DFT results

Within SevenNet-0 (machine-learned potential), Cu2ScGaO4 in P-3m1 is found to have a volume of 12.2 Å³/atom. Experiment gives unstrained TiO2 (I41/amd) a volume of 11.35 Å³/atom (298 K, diffraction). Within PET-OMat-S+D3(BJ) (machine-learned potential), anatase titanium dioxide in I4_1/amd (-2% uniaxial deformation along [110]) is found to have a volume of 11.5 Å³/atom. Within PBEsol, Ba2ZrSnO6 in P4/mmm is found to have a volume of 14.3 Å³/atom. Ba2ZrTiO6 in P4/mmm (-1% uniaxial deformation along [110]) was studied in rigid-ion Morse (force field), where its volume equals 13.8 Å³/atom. In2AlN3 in P3m1 (+1% biaxial strain in the (0001) plane) was studied in PBE, where its volume equals 14.3 Å³/atom. InGa2AlS6 in R3 was studied in PBEsol, where its volume equals 18.7 Å³/atom. Li5CoF8 in R-3m was studied in PBE+U, where its volume equals 10.3 Å³/atom. In4P3As in Cm ((001) plane strained biaxially by +1%) was studied in rSCAN, where its volume equals 26.6 Å³/atom.